Q: What does PET-MAD-S 1.6 (machine-learned potential) give for LaLiF4 (space group P4/mmm)?
A: The lowest zone-centre optic mode frequency (negative when imaginary) is -180.6 cm⁻¹.

Q: What does r²SCAN give for M'-TaLuO4 (space group P2/c, no. 13) (+1.5% biaxial strain in the (010) plane, other dimensions held)?
A: The calculated electronic band gap is 4.53 eV.

Task: estimate the GGA-PBEsol result for Cu2NiCo3 (space group P4mm, no. 99) (-0.5% biaxial strain in the (001) plane).
Answer: magnetic moment per atom 0.89 μB/atom

Q: What does GGA-PBEsol give for FePb2AsO6 (space group Fm-3m, no. 225) (remark: not the ground state)?
A: The magnetic moment per atom is 0.50 μB/atom.

Q: What does GGA-PBEsol give for NaBe4As3 (space group P4/mmm)?
A: The mean atomic volume is 16.1 Å^3/atom.

Task: estimate the OFR2 result for AsSeBr (space group P3m1, no. 156).
Answer: E_onset (α = 10 μm⁻¹) 1.586 eV, optical reflectivity at a wavelength of 589 nm 42.42 %, n(589 nm) 4.461, 589 nm extinction coefficient 1.082, n(193 nm) 0.703 and 193 nm extinction coefficient 1.569

Q: What does vdW-DF3-opt2 give for PdSnF6 (space group R-3m)?
A: The mean atomic volume is 13.2 Å^3/atom.

Task: estimate the r2SCAN+rVV10 result for Pt2NbSSe5 (space group P3m1, no. 156) (at 3 GPa).
Answer: electronic density of states near the Fermi level (within about 0.2 eV) 0.310 states/eV per atom

Measurements on Ga5CoU (P4/mmm) find a density of 8.88 g/cm³ (HoGa5Co type, single crystal, X-ray density, X-ray diffraction) and a = 4.233, c = 6.723 Å (diffraction).
Task: estimate the GGA-PBEsol result for Ga5CoU (space group P4/mmm, no. 123).
Answer: mass density 9.312 g/cc, ⟨d_NN⟩ 2.579 Å, lattice constant a 4.179 Å, lattice parameter c 6.593 Å and average distance from the Co site to its 8 nearest neighbors 2.449 Å

Q: What does HSE give for Mn2Fe2Pd3 (space group Imm2)?
A: The electronic density of states near the Fermi level (within about 0.2 eV) is 0.297 states/eV per atom, the spin polarization P close to the Fermi level is -30.99 % and the maximum local spin moment is 3.875 μ_B.

Task: estimate the r²SCAN result for SnInAuTe4 (space group I-4, no. 82).
Answer: E_form -0.26 eV atom⁻¹

Q: What does MS-PBEl give for Cs2H2Te (space group C2/c, no. 15)?
A: The electron band mass is 0.64 m0.

In the lab, TaRu (P4/mmm) shows a volume of 15.79 Å³/atom (diffraction).
Q: What does TPSS give for TaRu (space group P4/mmm)?
A: The mean atomic volume is 15.8 Å^3/atom.

Q: What does r²SCAN give for Ca2ZrO4 (space group I4/mmm) (on the lattice of Ca2MoO4)?
A: The ⟨d_NN⟩ is 2.051 Å and the average distance from the Zr site to its 6 nearest neighbors is 1.987 Å.

Q: What does PET-OMAD-S+D3(BJ) (machine-learned potential) give for InS (space group P-3m1, no. 164)?
A: The bulk modulus K is 42 GPa.

Task: estimate the LAK result for TiWAl6 (space group C2/m) (+1% uniaxial strain along [100]).
Answer: electronic density of states near the Fermi level (within about 0.2 eV) 0.181 states/eV per atom